Q: What does r²SCAN+rVV10 give for monoclinic ZrHg3Te2Br6 (C2/c, monoclinic)?
A: The volume is 32.0 Å³/atom.

Q: What does PBEsol, for the best-conducting or the mean polarisation give for orthorhombic CdCa2Sr (Cmcm, orthorhombic) (wavelength: 532, thickness: 10) (remark: above a zero of ε1 at 3.94 eV that is too damped to count)?
A: The energy of the lowest plasmon for the best-conducting or the mean polarisation is 8.22 eV.

Q: What does r2SCAN meta-GGA give for orthorhombic ZnAuC3N3 (Aem2, orthorhombic)?
A: The formation energy is 0.21 eV/atom.

Task: estimate the r2SCAN meta-GGA result for zircon-type LuPO4 (I41/amd).
Answer: formation energy -3.26 eV/atom
Measurements on it find a formation enthalpy of -1956 kJ/mol, or -3.378 eV/atom (powder, 298.15 K, oxide-melt solution calorimetry).

Task: estimate the r2SCAN meta-GGA result for rhombohedral Nb2MgO6 (R3, rhombohedral).
Answer: volume 12.2 Å³/atom
As measured, Nb2MgO6 (Pbcn) has a volume of 11.31 Å³/atom (diffraction).

Q: What does r2SCAN meta-GGA give for orthorhombic Li2Ge2S5 (Cmc2_1, orthorhombic)?
A: The density is 2.70 g/cm³, the energy above competing phases is 7 meV/atom and the cohesive energy is 3.67 eV/atom.

Q: What does r²SCAN+rVV10 give for rhombohedral ScCs3Ge3Cl12 (R3m, rhombohedral)?
A: The hydrostatic piezoelectric coefficient is 45.6 pC/N, the least principal strain coefficient in a field along the polar axis is 13.0 pC/N, the largest piezoelectric shear coefficient is 39.8 pC/N and the largest coupling of a shear thickness vibration is 16.1 %.

Q: What does r²SCAN+rVV10 give for rhombohedral Li5Si2 (R-3m, rhombohedral)?
A: The spin polarisation of the current, negative for the minority spin is 0.0 %, the root-mean-square Fermi velocity is 8.78 10⁵ m/s, the lowest plasma frequency of any direction is 4.12 eV, the resistivity times mean free path is 21.6 10⁻¹⁶ Ω m², the resistivity times mean free path, along the best axis is 20.4 10⁻¹⁶ Ω m² and the resistivity times mean free path, along the worst axis is 24.4 10⁻¹⁶ Ω m².

Task: estimate the phonons alone in r²SCAN, at 300 K result for hexagonal BeSrSi (P-6m2, hexagonal).
Answer: mean free path of electrons at 300 K in r2SCAN 7.5 nm

Task: estimate the r2SCAN meta-GGA result for orthorhombic AgNaTe (Pnma, orthorhombic).
Answer: electronic permittivity by r2SCAN 7.82

Q: What does Boltzmann equation in PET-MAD, on a structure that the potential relaxed and DFT didn't give for tetragonal Bi3Ba4KO (I4/mcm, tetragonal) (temperature: 300)?
A: The mean lattice thermal conductivity at 300 K by the Boltzmann equation in a learned potential is 1.14 W/(m K), the lattice thermal conductivity in its best direction at 300 K by the Boltzmann equation in a learned potential is 1.17 W/(m K), the lattice thermal conductivity in its worst direction at 300 K by the Boltzmann equation in a learned potential is 1.12 W/(m K), the ratio of the best direction's lattice thermal conductivity to the worst's at 300 K by the Boltzmann equation in a learned potential is 1.04, the mean lattice thermal conductivity with one isotope of each element at 300 K by the Boltzmann equation in a learned potential is 1.17 W/(m K) and the mean width of the phonons, as a share of their frequency, at 300 K by the Boltzmann equation in a learned potential is 2.1 %.

Q: What does r2SCAN meta-GGA give for orthorhombic UNa2O4 (Pbam, orthorhombic)?
A: The electronic permittivity is 3.58, the lowest optical vibration is 58 cm⁻¹, the highest vibration at Γ, with the longitudinal shift is 795 cm⁻¹ and the frequency of Na in step with its own copies is 191 cm⁻¹.

Q: What does r2SCAN meta-GGA give for CaLuTe2 (R-3m)?
A: The resistivity at 300 K is 30.5 μΩ cm.

Task: estimate the r2SCAN meta-GGA result for monoclinic TiNaKO3 (C2/c, monoclinic) (remark: without LO-TO splitting).
Answer: highest zone-center phonon 806 cm-1

Q: What does r2SCAN meta-GGA give for tetragonal OsMgLiH6 (P-4m2, tetragonal) (remark: the magnetic order is undecided)?
A: The magnetic moment is 0.00 μB/atom.

Q: What does r²SCAN+D4 give for orthorhombic Zr2ScO5Br (Pmn2_1, orthorhombic)?
A: The volume is 14.2 Å³/atom.